[HSE] spinel Y2CdS4 [Fd-3m]: energy of formation = -1.90 eV/atom
[r²SCAN] SiPN3 [Cc]: energy of formation = -0.81 eV/atom
[HSE] ZnBeS2 [I-42d]: energy of formation = -1.07 eV/atom
[r²SCAN+D4] Al2(C8H22N2)(PO4)2F2 [P-1]: energy of formation = -1.05 eV/atom
[r²SCANh] chalcopyrite-type ZnSiP2: energy of formation = -0.42 eV/atom; vs experiment: formation enthalpy = -123.9 kJ/mol
[r²SCAN] ScNb2B6 [P6/mmm]: energy of formation = -0.90 eV/atom
[r²SCAN+rVV10] GaAs: energy of formation = -0.44 eV/atom; vs experiment: formation enthalpy = -87.7 kJ/mol, or -0.4545 eV/atom (298 K, tin solution calorimetry)
[r²SCAN+D4] pilsenite (Bi4Te3) [R-3m]: energy of formation = -0.20 eV/atom